Task: estimate the DFT-PBEsol result for NaAgCl<sub>2</sub> [R3m].
Answer: incompressibility 26 GPa

Q: What does PET-OMAD-S (machine-learned potential) give for HfN (hafnium nitride) [F-43m]?
A: The incompressibility is 194 GPa.
Experiment gives HfN (rock salt, Fm-3m) a bulk modulus of 306 GPa.

Q: What does MACE-MPA-0 (machine-learned potential) give for HfTi2Ta2N5 [R3m]?
A: The incompressibility is 278 GPa.

Q: What does optB88-vdW give for TaTiC2 [P4/mmm]?
A: The incompressibility is 292 GPa.

Q: What does PET-MAD-S 1.6+D3(BJ) (machine-learned potential) give for Y<sub>2</sub>ScInN<sub>4</sub> [C2/m]?
A: The incompressibility is 174 GPa.

Q: What does PET-OMat-S (machine-learned potential) give for In<sub>2</sub>GaAs<sub>3</sub> [I-4m2] (in the unit cell of In<sub>2</sub>GaP<sub>3</sub>)?
A: The incompressibility is 89 GPa.

Task: estimate the MACE-MPA-0 (machine-learned potential) result for Sn2SO3 [R-3m].
Answer: incompressibility 64 GPa

Q: What does SevenNet-0 (machine-learned potential) give for AuPb<sub>2</sub>Si<sub>2</sub> [Aea2]?
A: The incompressibility is 67 GPa.

Task: estimate the SevenNet-0 (machine-learned potential) result for LuYO2F2 [R3m].
Answer: incompressibility 136 GPa

Q: What does PET-OMat-S (machine-learned potential) give for In4GaP2Sb3 [R3m]?
A: The incompressibility is 43 GPa.

Q: What does DFT (LDA) give for ordered HgTe<sub>0.75</sub>Se<sub>0.25</sub> [P-43m] (in the unit cell of Cd<sub>4</sub>Te<sub>3</sub>Se)?
A: The incompressibility is 54 GPa.

Q: What does DFT-PBE give for rock-salt BaS [Fm-3m]?
A: The incompressibility is 42 GPa.
Measurements on BaS (Fm-3m) find a bulk modulus of 55.1 GPa (diamond-anvil powder XRD).

Q: What does PET-MAD-S 1.6 (machine-learned potential) give for NaCaLaBr<sub>6</sub> [P312]?
A: The incompressibility is 24 GPa.

Task: estimate the SevenNet-l3i5 (machine-learned potential) result for VFeIrGe [F-43m] (remark: not the ground state).
Answer: incompressibility 197 GPa

Q: What does MACE-MPA-0 (machine-learned potential) give for Zr<sub>4</sub>CoHg [I422]?
A: The incompressibility is 113 GPa.

Task: estimate the DFT (LDA) result for Ag (silver).
Answer: incompressibility 132 GPa
Experimentally, it has a bulk modulus of 103.8 GPa (300 K, adiabatic).

Q: What does SevenNet-0 (machine-learned potential) give for ordered Sn<sub>0.1</sub>Si<sub>0.4</sub>Ge<sub>0.5</sub> [Cm]?
A: The incompressibility is 65 GPa.

Q: What does PET-OMAD-S (machine-learned potential) give for TiW<sub>6</sub> [Fmmm]?
A: The incompressibility is 257 GPa.

Task: estimate the MACE-MPA-0 (machine-learned potential) result for CdIn<sub>2</sub>GeO<sub>6</sub> [P-6m2].
Answer: incompressibility 81 GPa

Q: What does MACE-MPA-0 (machine-learned potential) give for Ba<sub>3</sub>ZrNb<sub>2</sub>O<sub>9</sub> [P-3m1]?
A: The incompressibility is 150 GPa.

Q: What does PET-OMat-S (machine-learned potential) give for BaLu<sub>2</sub>Zr [P-6m2]?
A: The incompressibility is 34 GPa.

Q: What does PET-MAD-S 1.6 (machine-learned potential) give for Ta<sub>2</sub>CSi [R-3m]?
A: The incompressibility is 207 GPa.

Task: estimate the PET-OMat-S (machine-learned potential) result for Ti<sub>2</sub>IrPdSi<sub>4</sub> [Pm].
Answer: incompressibility 154 GPa

Q: What does DFT (LDA) give for zinc-blende cupric oxide?
A: The incompressibility is 178 GPa.